crystal; space group; system; measured; method; remark; result
TaWHf2O8; Cmmm, #65; -; -; LDA; -; "density 10.02 g/cm3; avg. NN distance rNN 2.019 Å; lattice parameter along the a axis 6.720 Å; unit-cell edge length b 6.864 Å; cell length c 6.104 Å"
Ti2NbHfSi4; Pmmm, #47; -; -; r2SCAN; doubtful: the cell's symmetry or starting geometry may have kept it from a lower structure; "density 6.390 g/cm3; avg. NN distance rNN 2.599 Å; lattice parameter along the a axis 3.644 Å; unit-cell edge length b 4.524 Å; cell length c 7.557 Å; average distance from the Nb site to its 12 nearest neighbors 2.859 Å"
BAlAsBi; R3m, #160; -; -; PBEsol; -; "density 6.120 g/cm3; avg. NN distance rNN 2.249 Å; lattice parameter along the a axis 3.928 Å; cell length c 19.60 Å; average distance from the Bi site to its 3 nearest neighbors 2.408 Å"
PbLi2TeO6; R3, #146; -; -; PBE; -; "density 6.466 g/cm3; avg. NN distance rNN 1.989 Å; lattice parameter along the a axis 5.289 Å; cell length c 14.14 Å; average distance from the Pb site to its 6 nearest neighbors 2.219 Å"
In4Sb3Bi; P-4m2, #115; -; -; PBE; -; "density 5.726 g/cm3; avg. NN distance rNN 2.891 Å; lattice parameter along the a axis 4.755 Å; cell length c 13.26 Å; average distance from the In site to its 4 nearest neighbors 2.898 Å"
rock-salt ZrN; Fm-3m; -; density 7.09 g/cm³ (cubic, 298 K), a = 4.56 Å (NaCl type); PBE; -; "density 7.198 g/cm3; avg. NN distance rNN 2.298 Å; lattice parameter along the a axis 4.596 Å; average distance from the Zr site to its 6 nearest neighbors 2.298 Å"
TiSnHfN3; P3m1, #156; -; -; PBE; -; "density 7.865 g/cm3; avg. NN distance rNN 2.205 Å; lattice parameter along the a axis 3.166 Å; cell length c 9.412 Å; average distance from the Sn site to its 6 nearest neighbors 2.962 Å"
Ga2Ta3; P4/mbm, #127; -; -; PBE; -; "density 13.53 g/cm3; avg. NN distance rNN 2.577 Å; lattice parameter along the a axis 6.904 Å; cell length c 3.515 Å; mean radius of the first coordination shell around the tantalum site 2.708 Å"
ordered Sn0.5Ge0.5S; Pmc21, #26; -; -; rev-vdW-DF2; -; "density 4.671 g/cm3; avg. NN distance rNN 2.500 Å; lattice parameter along the a axis 3.844 Å; unit-cell edge length b 4.331 Å; cell length c 10.91 Å; average distance from the Sn site to its 8 nearest neighbors 3.072 Å"
Ru2CrNbN4; P3m1, #156; -; -; PBEsol; -; "density 8.609 g/cm3; avg. NN distance rNN 2.060 Å; lattice parameter along the a axis 2.885 Å; cell length c 10.78 Å; average distance from the Nb site to its 6 nearest neighbors 2.134 Å"
GeHfO4; P63mc, #186; P3m1-ordered, unlike-pair fraction 100%; -; r2SCAN; -; "density 3.464 g/cm3; avg. NN distance rNN 1.765 Å"
HfSiO4; P21; -; HfSiO4 (hafnon, I41/amd): density 6.97 g/cm³ (calculated from X-ray cell, synthetic); PBEsol; doubtful; "density 3.260 g/cm3; average distance from the Hf site to its 4 nearest neighbors 1.923 Å"
AlHfN; Pmn21, #31; -; -; PBEsol; -; "density 9.365 g/cm3; avg. NN distance rNN 2.074 Å; lattice parameter along the a axis 3.056 Å; unit-cell edge length b 5.132 Å; cell length c 4.963 Å; average distance from the Al site to its 3 nearest neighbors 1.976 Å"
Cd3SSeTe; Imm2, #44; -; -; PBEsol; -; "density 5.515 g/cm3; avg. NN distance rNN 2.624 Å; lattice parameter along the a axis 4.353 Å; unit-cell edge length b 4.354 Å; cell length c 18.29 Å; average distance from the Cd site to its 4 nearest neighbors 2.661 Å"
TiAl2PbO6; P-3m1, #164; -; -; PBE+D3(BJ); -; "density 5.917 g/cm3; avg. NN distance rNN 1.921 Å; lattice parameter along the a axis 3.321 Å; cell length c 11.90 Å; average distance from the Ti site to its 6 nearest neighbors 2.067 Å"
OsZrCa3O7; I4mm, #107; -; -; PBEsol; -; "density 5.448 g/cm3; avg. NN distance rNN 2.089 Å; lattice parameter along the a axis 3.965 Å; cell length c 19.92 Å; mean radius of the first coordination shell around the calcium site 2.711 Å"
BaMgCd2O4; P4/mmm; -; -; PBEsol; -; "density 6.134 g/cm3; avg. NN distance rNN 2.287 Å; lattice parameter along the a axis 4.289 Å; cell length c 6.628 Å; average distance from the Mg site to its 8 nearest neighbors 2.594 Å"
ordered GeHf0.5Ti0.5O3; Fm-3m, #225; -; -; PBEsol; -; "density 6.277 g/cm3; avg. NN distance rNN 2.107 Å; lattice parameter along the a axis 7.909 Å; average distance from the Ge site to its 12 nearest neighbors 2.797 Å"
TaAl; Cmmm; -; -; r2SCAN; -; "density 10.40 g/cm3; avg. NN distance rNN 2.785 Å; lattice parameter along the a axis 4.052 Å; unit-cell edge length b 12.86 Å; cell length c 3.820 Å"
SnTiSi2O8; C2, #5; -; -; r2SCAN; doubtful: the cells may differ in a second way, such as a distortion that only some of them made, so their differences needn't come from the stated change; "density 2.587 g/cm3; lattice parameter along the a axis 7.594 Å; unit-cell edge length b 7.853 Å; cell length c 7.550 Å; angle between the a and c axes of the conventional cell 90.52 °"
TiLiO2; R-3m, #166; -; TiLiO2 (Fm-3m): density 3.8 g/cm³ (powder, cubic, disordered Li and Ti); PBEsol; -; "density 3.305 g/cm3; avg. NN distance rNN 1.830 Å; lattice parameter along the a axis 2.959 Å; cell length c 17.25 Å; average distance from the Li site to its 2 nearest neighbors 1.760 Å"
MgNbOs2C4; P4mm; -; -; PBE; -; "density 9.457 g/cm3; avg. NN distance rNN 1.760 Å; lattice parameter along the a axis 3.622 Å; cell length c 7.306 Å; mean radius of the first coordination shell around the niobium site 1.897 Å"
NiP2S4; C2/m; -; -; PBE; -; "density 3.159 g/cm3; avg. NN distance rNN 2.199 Å; lattice parameter along the a axis 13.79 Å; unit-cell edge length b 3.351 Å; cell length c 6.365 Å; angle between the a and c axes of the conventional cell 117.2 °"
cubic RbCdF3; Pm-3m; -; density 4.971 g/cm³ (perovskite (cubic), 298 K, X-ray), a = 4.398 Å; PBEsol; -; "density 4.932 g/cm3; avg. NN distance rNN 2.388 Å; lattice parameter along the a axis 4.411 Å; average distance from the Cd site to its 6 nearest neighbors 2.205 Å"